Simulation summary

r2SCAN meta-GGA gives AuIn2 (space group Pnma) (+0.8% biaxial strain in the (100) plane) an average volume per atom of 23 Å^3/atom. Experimentally, unstrained AuIn2 (Fm-3m) has a volume of 22.91 Å³/atom (diffraction).

HSE06+BSE gives Cu3AgAl4O8 (space group R-3m) a refractive index n at 589 nm with electron-hole interaction of 2.440.